Calculated properties

[HSE06] sodium metaborate (NaBO₂) (space group R3̄c, No. 167): calculated least direct gap = 6.04 eV
[r²SCAN+rVV10] Ga₃S₄ (space group P2₁/c, No. 14): calculated least direct gap = 2.39 eV
[r²SCAN] Mg₃TiO₅ (space group C2/c, No. 15): calculated least direct gap = 3.58 eV
[r²SCAN+U+rVV10] hexagonal FeInO₃: calculated least direct gap = 2.05 eV
[r²SCAN] Ga₃O₄ (space group P6₃mc, No. 186): calculated least direct gap = 2.12 eV
[r²SCAN] Mg₂CrO₄ (space group Fd3̄m, No. 227): calculated least direct gap = 1.61 eV
[HSE06] La₃CuS₅ (space group P6₃/mcm, No. 193): calculated least direct gap = 1.60 eV, calculated band gap with spin-orbit coupling = 1.59 eV
[HSE06] SrCaAlAsO₆ (space group Cm, No. 8): calculated least direct gap = 3.82 eV, calculated band gap with spin-orbit coupling = 3.82 eV
[HSE06] ZnSc₂S₄ (space group Fd3̄m, No. 227): calculated least direct gap = 1.57 eV; vs experiment: band gap = 2.1 eV (spinel)
[r²SCAN] AgScIr2O6 (space group Pnma): calculated least direct gap = 0.11 eV
[r²SCAN] Sr3Sb2 (space group Pnma), no spin: calculated least direct gap = 1.24 eV
[r²SCAN+U] Fe₈Ti₃O₁₈ (space group C2/m, No. 12): calculated least direct gap = 2.38 eV
[r²SCANh] Ba3Lu2Bi2O11 (space group R-3m): calculated least direct gap = 2.38 eV, density = 6.64 g/cm³, energy above competing phases = 323 meV/atom
[HSE06] La₂Re₂O₇ (space group Fd3̄m, No. 227): calculated least direct gap = 2.50 eV
[HSE06] AgCuI₂ (space group I4̄2d, No. 122): calculated least direct gap = 2.43 eV
[r²SCAN+U] lithium nickel dioxide (LiNiO₂) (space group C2/m, No. 12): calculated least direct gap = 1.03 eV; vs experiment: LiNiO2 (R-3m): band gap = 0.4 eV (powder)